the strontium zirconium nitride SrZrN$_{2}$ (R$\bar{3}$m) (-1.6% (0001) biaxial strain) was studied in BLYP (remark: without LO-TO splitting), where its highest optical phonon frequency at Γ equals 585 cm⁻¹.
Within PBE, B2 iron monoaluminide (ε_[001] = +2%, uniaxial) is found to have an atomic volume of 12 Å3/atom. In the lab, unstrained FeAl (Pm-3m) shows a volume of 12.32 Å³/atom (diffraction).
the barium calcium molybdenum oxide Ba$_{2}$CaMoO$_{6}$ (Fm$\bar{3}$m) was studied in PBE (remark: doubtful), where its m$_{h}$* (harmonic average over directions) equals 1.877 mₑ.
SnGeSi$_{2}$O$_{8}$ (Pm) was studied in PBEsol, where its conduction-band effective mass equals 0.33 mₑ.